DFT results

DFT (PBE) run on tetragonal ordered Na0.5Li0.5AlSe2 (space group P4/mmm, no. 123), lattice parameters set to NaLiSc2Se4 values finished: density of states within about 0.2 eV of the Fermi level = 0.443 states/eV per atom, shear modulus (Hill average) = 24.16 GPa, Young's modulus (Hill average) = 60.18 GPa, elastic constant C11 = 72.46 GPa, elastic constant C12 = 19.43 GPa, elastic constant C13 = 19.24 GPa
PBE0@PBE run on tetragonal ordered Cd0.25Hg0.75Br2 (space group P-42m, no. 111), under biaxial strain of -2% in the (001) plane finished: theoretical smallest direct gap = 3.375 eV
r2SCAN meta-GGA run on trigonal GeSn2Te3 (space group P-3m1, no. 164), under biaxial strain of -1% in the (11-20) plane (remark: doubtful) finished: energy relative to the unstrained cell = 2.021 meV/atom
DFT (PBE) run on monoclinic NiPdSi2Ti2 (space group P21/m, no. 11) finished: volume = 14.1 Å³/atom
DFT (PBE) run on trigonal Ge3N4 (space group P31c, no. 159) (remark: without LO-TO splitting) finished: highest zone-center phonon = 851 cm-1 [lab value: Ge3N4 (Fd-3m): highest zone-centre phonon = 856 cm⁻¹ (powder, Raman spectroscopy)]
DFT (PBE) run on Ti2HfCN2 (space group P-3m1) finished: resistivity times mean free path, ρλ (along c) = 16.11 10⁻¹⁶ Ω m²
PET-OMat-S (machine-learned potential) run on antiperovskite CInY3, under biaxial strain of -2.4% in the (110) plane finished: energy relative to the unstrained cell = 16.37 meV/atom, mean in-plane stress, positive in tension = -4.738 GPa
DFT (PBE) run on cubic AlCaLaO6Ti (space group F-43m, no. 216) finished: hole mass (harmonic mean over directions) = 1.034 m_e
MACE-MPA-0 (machine-learned potential) run on rhombohedral Ag2NiRu (space group R3m, no. 160) (remark: without LO-TO splitting) finished: highest zone-center phonon = 213 cm-1
DFT (PBE) run on monoclinic ordered Si2.5Ge0.5C2 (space group Cm, no. 8) finished: shortest distance from C to its first shell of neighbours = 1.591 Å, longest distance from C to its first shell of neighbours = 2.020 Å
PBEsol+D3(BJ) run on monoclinic Se (space group C2/m, no. 12) (remark: doubtful) finished: density of states within about 0.2 eV of the Fermi level = 0.157 states/eV per atom
DFT (PBE) run on rhombohedral AgFeHf2O6 (space group R3, no. 146) (remark: doubtful) finished: theoretical band gap = 0.79 eV
MACE-MPA-0 (machine-learned potential) run on SrLi9Co2 (space group P6/mmm) finished: shear modulus (Hill average) = 8.66 GPa, Young's modulus (Hill average) = 21.19 GPa, elastic constant C11 = 40.65 GPa, elastic constant C12 = 11.04 GPa, elastic constant C13 = 9.13 GPa, elastic constant C33 = 8.93 GPa
DFT-LDA run on trigonal Ge2Sc2Te5 (space group P-3m1, no. 164), under biaxial strain of -1% in the (0001) plane finished: theoretical band gap = 0.35 eV
MACE-MPA-0 (machine-learned potential) run on cubic Mg7Zr (space group Fm-3m, no. 225) finished: volume = 22.8 Å³/atom
DFT-LDA run on GeSb2Te4 (space group R-3m), +1% uniaxial strain along [1-100] finished: volume = 28.8 Å³/atom